Computed values

BiSbSe2Te (#160)
functional: HSE06@PBE
theoretical band gap Eg: 0.96 eV
experiment: BiSbSe2Te (tetradymite solid solution, R-3m): band gap 0.3 eV (77 K, scanning tunneling spectroscopy)

W2MoGeSi5 (Cm), neutral Si-on-W antisite (next to 1 Ge and 9 Si), 27-atom cell, from the pure elements
functional: GGA-PBE
formation enthalpy: 4.28 eV

CoNiSi (#62), (010) surface plane, 7.3 Å slab
functional: PET-OMat-S (machine-learned potential)
surface energy per unit area: 2.28 J/m²

VO2, (100)-oriented film, ~9 Å thick, outermost O replaced by S
functional: GGA-PBEsol
average nearest-neighbor distance ⟨dNN⟩: 1.902 Å
thickness t measured between outermost atomic centres: 9.819 Å
first-neighbor distance from a substitutional site to the film's host atoms: 2.245 Å

La2HfTiO7 (#74)
functional: GGA-PBE
remark: doubtful
average electron effective mass: 1.47 m_e

Zn2SeTe (#156), (11-20) surface plane, 8.3 Å slab
functional: PET-MAD-S 1.6 (machine-learned potential)
surface energy per unit area: 0.30 J/m²

hexagonal diamond Si, V(Si)^0, vs. pure elements, 36 atoms/cell
functional: GFN1-xTB (tight binding)
formation enthalpy: 2.65 eV
experiment: Si (Fd-3m): vacancy formation energy 4 eV (high-purity bulk, annealed in hydrogen)

Cd2AsBr (P3m1), (11-20) surface, 6.2 Å film
functional: GGA-PBEsol
surface energy per unit area: 0.40 J/m²

Li3Ga2 (#166), C(i)^0, 35-atom supercell, Ga-rich conditions
functional: PET-OMAD-S (machine-learned potential)
formation enthalpy: 2.64 eV

SnMoS2Se2 (P3m1), neutral Mo vacancy (site 2 of 2), 36-atom cell, from the pure elements
functional: PET-MAD-S 1.6 (machine-learned potential)
remark: doubtful: it includes the strain energy of another functional's geometry
formation enthalpy: 4.84 eV

TaSiC2 (#160), V(C)^0 (next to 3 Si and 1 Ta), 28-atom supercell
functional: r²SCAN
average outward breathing displacement of the defect's nearest neighbours: -0.080 Å
max. displacement of host atoms: 0.374 Å

Cu (Fm-3m), (110) surface, 8.9 Å film
functional: GGA-PBE
theoretical band gap Eg: 0.00 eV
experiment: bulk Cu (Fm-3m): band gap 0 eV (a metal, no gap)

4H-NbSe2, nanosheet, 2-layer-thick film
functional: PBE+D3(BJ)
cleavage energy Ecl: 0.62 J/m²

α-cristobalite GeO2 (#92)
functional: GGA-PBEsol
ΔEf: -1.67 eV/atom
experiment: GeO2 (phase not stated): formation enthalpy -129.2 kcal/mol (298 K, apparently amorphous form, calorimetry)

Ga3P2As (I-4m2), (100) surface, 7.7 Å film
functional: r²SCAN
CBM depth below vacuum: 4.10 eV

Ti6V3WSi6 (#149)
functional: GGA-PBE
ΔEf: -0.71 eV/atom

TiSi (Cmmm), Nb substituting for Ti, 25% Nb
functional: GGA-PBEsol
lattice constant a: 3.565 Å
cell length b: 4.283 Å
unit-cell edge length c: 3.789 Å
⟨dNN⟩ (dopant site, 12-fold coordination): 2.749 Å
ΔV/V (per-atom volumes): 2.471 %

Sc3Al2N5 (#12)
functional: LDA
hole effective mass mh* harmonically averaged over directions: 0.424 m_e

TiNbSi4 (#11), (010) surface plane, 7.1 Å slab
functional: r2SCAN+rVV10
vacuum work function: 4.48 eV

GaAl3O6 (#146)
functional: MACE-MPA-0 (machine-learned potential)
ΔEf: -2.87 eV/atom

Li2Mg3As2Se (#123)
functional: PBE+D3(BJ)
density of states N(E) averaged over approximately EF ± 0.4 eV: 0.196 states/eV per atom

InBAs2 (#156), (11-20) surface plane, 5.6 Å slab
functional: GGA-PBEsol
density of states N(E) averaged over approximately EF ± 0.2 eV: 0.346 states/eV per atom

CsRb3K2Br6 (#65)
functional: GGA-PBE
vt (polycrystal): 1.309 km/s
Debye temperature from elastic constants: 131.1 K

Na8Ti3SnO12 (C2)
functional: GGA-PBEsol
average electron effective mass: 0.99 m_e